First-principles data

Task: estimate the GGA-PBE result for antifluorite Li2O.
Answer: calculated electronic band gap 5.0 eV
In the lab, it shows a band gap of 8.0 eV.

Task: estimate the GGA-PBE result for A7 Sb (remark: doubtful: the k-mesh, or the interpolation on it, may be too coarse).
Answer: D(E) averaged from about 0.2 eV below to about 0.2 eV above EF 0.069 states/eV per atom